First-principles data

PbSb (space group P-6m2); LAK; N(E) within ~0.2 eV of E_F 0.592 states/eV per atom
GaSb; PBEsol; bulk modulus B 51 GPa; vs lab value: bulk modulus = 56 GPa (polycrystal, 298 K)
β-Ge3N4; PBE; ΔE_f 0.00 eV atom⁻¹; vs lab value: Ge3N4 (phase not stated): formation enthalpy = -67 kJ/mol (298 K)
LiMg (space group P4/mmm), at the lattice parameters of LiBi; r²SCAN; elastic stiffness coefficient c44 23.84 GPa
Sr2PbTiO6 (space group I4/m); PBE (remark: doubtful); hole effective mass m_h* harmonically averaged over directions 2.446 m0
La2Zr2O7 (space group Fd-3m), ε_[001] = +4.5%, uniaxial; RPBE; calculated minimum direct band gap 3.952 eV
WVS2Se2 (space group P3m1); LDA (remark: doubtful: it includes the strain energy of another functional's geometry); ΔE_f -0.88 eV atom⁻¹
InAlSb2 (space group P3m1); PET-OMat-S (machine-learned potential); G_H 21.93 GPa; Young's modulus (Voigt–Reuss–Hill average) 56.15 GPa; elastic stiffness coefficient c11 73.24 GPa; elastic stiffness coefficient c12 30.43 GPa; elastic stiffness coefficient c13 22.00 GPa; elastic stiffness coefficient c33 87.62 GPa
Zn2SSe (space group P63mc); HSE06@PBE; calculated minimum direct band gap 2.396 eV
Sr2GaNbO6 (space group P4/mmm), shear strain of +2.4% between the [100] and [001] directions; HSE06@PBE; calculated minimum direct band gap 3.441 eV; vs lab value: unstrained Sr2GaNbO6 (I4/m): band gap = 3.8 eV (powder, diffuse reflectance)
K2PdC2 (space group P-3m1); GW (G₀W₀@PBE); calculated E_g 2.11 eV; vs lab value: optical gap = 2.55 eV (at the absorption edge's inflection point, at an unstated temperature, by diffuse reflectance, on a powder)
ScInAlN3 (space group I4mm), ε_[110] = -1%, uniaxial; PBEsol; volume 10.8 Å3/atom
PdNi3Si4 (space group Pm); PBEsol; ΔE_f -0.58 eV atom⁻¹
Bi2Se3, 2D sheet; LDA; lowest optical phonon frequency at Γ (imaginary shown as negative) 41.88 cm^-1
Hf5Zr2C7 (space group C2/m), ε_biax = -3% in the (100) plane; PET-OMAD-S (machine-learned potential); strain energy 33.73 meV per atom; average in-plane stress (tensile positive) -15.81 GPa
MgZnO2 (space group R-3m), ε_biax = +1.2% in the (0001) plane; rigid-ion Morse (force field); strain energy 2.991 meV per atom; average in-plane stress (tensile positive) 4.213 GPa